Simulation summary

Crystal	Symmetry	Theory	Bulk modulus [GPa]	experiment
Ag$_2$BaHg$_2$O$_4$	P4/nbm, tetragonal	r2SCAN meta-GGA	58	-
B2 TiCo	Pm-3m	r2SCAN meta-GGA	161	bulk modulus = 154 GPa
GaInO$_2$	Ima2, orthorhombic	r2SCAN meta-GGA	65	-
GeS$_6$Si$_2$	C2/c, monoclinic	r2SCAN+rVV10	32	-
N$_5$Sc$_4$Zr	I4/m, tetragonal	r2SCAN meta-GGA	225	-
C$_7$PtSi$_4$V$_{20}$	Cmm2, orthorhombic	r2SCAN meta-GGA	241	-
CaHf3N4	R-3m	r2SCAN meta-GGA	225	-
BaF$_5$Sb	Pbcm, orthorhombic	r2SCAN meta-GGA	30	-
Ba$_3$Bi$_2$O$_6$	I4/mmm, tetragonal	r2SCAN meta-GGA	78	-
CaCuO2	P4/mmm	r2SCAN+U	136	bulk modulus = 96 GPa
Mg$_3$O$_4$Zn	Pm$\bar{3}$m, cubic	r2SCAN meta-GGA	173	-
AgIn2AlAs2Te2	P-4m2	r2SCAN+rVV10	55	-
K$_2$Pb$_2$Te$_3$	I2$_1$3, cubic	r2SCAN+rVV10	17	-
MgTaRu2	Fm-3m	r2SCAN meta-GGA	213	-
AgBi$_2$Y	P4/nmm, tetragonal	r2SCAN+rVV10	66	-
InPt$_2$Tb	P6$_3$/mmc, hexagonal	r2SCAN meta-GGA	136	-
TaPt3	Pmmn	r2SCAN meta-GGA	284	-
CuRu$_4$Ta$_3$	Im$\bar{3}$m, cubic	r2SCAN meta-GGA	266	-
Y6Te5S	C2/m	r2SCAN meta-GGA	62	-
BRbSe$_3$	P2$_1$/c, monoclinic	r2SCAN meta-GGA	16	-
C$_2$GaGeV$_4$	P$\bar{6}$m2, hexagonal	r2SCAN meta-GGA	195	-
Ag$_2$Au$_2$Zn	C2/c, monoclinic	r2SCAN meta-GGA	122	-
copper magnesium tin sulfide	Pmn2$_1$, orthorhombic	r2SCAN meta-GGA	71	-
cadmium germanium nitride	Pna2$_1$, orthorhombic	r2SCAN+rVV10	167	-
hexagonal lithium iodide	-	r2SCAN+rVV10	17	LiI (NaCl structure, Fm-3m): bulk modulus = 19.16 GPa (298 K, from single-crystal elastic constants)
Co$_8$NiRh$_{15}$S$_{32}$	R$\bar{3}$m, rhombohedral	r2SCAN meta-GGA	104	-
AgAsO$_3$	C2/c, monoclinic	r2SCAN meta-GGA	49	-
wadeite-type K$_2$O$_9$Si$_3$Ti	-	r2SCAN meta-GGA	80	-
Pt$_2$S$_2$Sc$_7$	Imm2, orthorhombic	r2SCAN meta-GGA	92	-
BrClNa$_2$	R$\bar{3}$m, rhombohedral	r2SCAN meta-GGA	25	-
Co$_5$Fe$_6$Mn	Cmmm, orthorhombic	r2SCAN meta-GGA	180	-
N$_4$TaZr$_3$	Pm$\bar{3}$m, cubic	r2SCAN meta-GGA	283	-